First-principles data

Calculations on Mg3NiO4 (Pm-3m) with r2SCAN+U yield a volume per atom of 9 A^3/atom. Calculations on tetragonal Zr5BN4 (I4/m, no. 87) with r2SCAN meta-GGA yield a volume per atom of 13 A^3/atom. Calculations on a random substitutional alloy of Ba3Ta1.25Nb3.75O15 (P4/mbm, no. 127) with r2SCAN meta-GGA yield a volume per atom of 14 A^3/atom. With r2SCAN meta-GGA, we obtain for ortho-II Ba4Y2Cu6O13 a volume per atom of 14 A^3/atom. As measured, Ba4Y2Cu6O13 (Pmmm) has a volume of 14.02 Å³/atom (diffraction). Calculations on a random substitutional alloy of GaxFe1−xAs (x = 0.875) (F-43m, no. 216) with r2SCAN meta-GGA (remark: HSE06's gap comes out narrower than the semilocal one, so one of them is wrong) yield a volume per atom of 23 A^3/atom. With r2SCAN meta-GGA, we obtain for rhombohedral Ti3MoC4 (R-3m, no. 166) a volume per atom of 10 A^3/atom. Calculations on RbH2SBr (Pmma) with r2SCAN+rVV10 yield a volume per atom of 27 A^3/atom. With r2SCAN+rVV10, we obtain for a random substitutional alloy of PbxGe1−xTe (x = 0.886) (Fm-3m, no. 225) a volume per atom of 34 A^3/atom. With r2SCAN+rVV10, we obtain for a random substitutional alloy of SnxZr1−xSe2 (x = 0.242) (P-3m1, no. 164) a volume per atom of 26 A^3/atom. Calculations on a random substitutional alloy of Ir1−xAgx (x = 0.746) (Fm-3m, no. 225) with r2SCAN meta-GGA yield a volume per atom of 16 A^3/atom. With r2SCAN+rVV10, we obtain for monoclinic CrSbS3 (P21/m, no. 11) a volume per atom of 21 A^3/atom. With r2SCAN meta-GGA, we obtain for a random alloy of Au0.254Al0.746 (Fm-3m) a volume per atom of 16 A^3/atom. Calculations on trigonal Tl3Fe2Cl9 (P-3m1, no. 164) with r2SCAN+U+rVV10 yield a volume per atom of 25 A^3/atom. With r2SCAN+U, we obtain for a random alloy of Ni0.333Ca0.667Nb2O6 (Pbcn) a volume per atom of 12 A^3/atom. With r2SCAN+rVV10, we obtain for Nb2AsS10 (P21212) a volume per atom of 25 A^3/atom. With r2SCAN meta-GGA, we obtain for a random substitutional alloy of (GdxY1−x)2Ti2O7 (x = 0.875) (Fd-3m, no. 227) a volume per atom of 12 A^3/atom. With r2SCAN+rVV10, we obtain for monoclinic ordered SnTe0.5Se1.5 (Pm, no. 6) a volume per atom of 28 A^3/atom. Calculations on Ca2ZnN2 (I4/mmm) with r2SCAN meta-GGA yield a volume per atom of 16 A^3/atom. Experiment gives Ca2ZnN2 (I4/mmm) a volume of 16.26 Å³/atom (diffraction). With r2SCAN meta-GGA, we obtain for a random alloy of Al2.5Fe1.5C3 (R-3m) a volume per atom of 11 A^3/atom. Calculations on hexagonal ScRuP (P-62m, no. 189) with r2SCAN meta-GGA yield a volume per atom of 15 A^3/atom. With r2SCAN+rVV10, we obtain for NaLiAl2Te4 (I-42m) a volume per atom of 32 A^3/atom. Calculations on monoclinic Ba4NiPd (C2/c, no. 15) with r2SCAN+rVV10 yield a volume per atom of 42 A^3/atom. Calculations on tetragonal Hf2ON2 (I4/mmm, no. 139) with r2SCAN meta-GGA yield a volume per atom of 17 A^3/atom. With r2SCAN+rVV10, we obtain for a random substitutional alloy of InxMo1−xP (x = 0.75) (F-43m, no. 216) a volume per atom of 24 A^3/atom.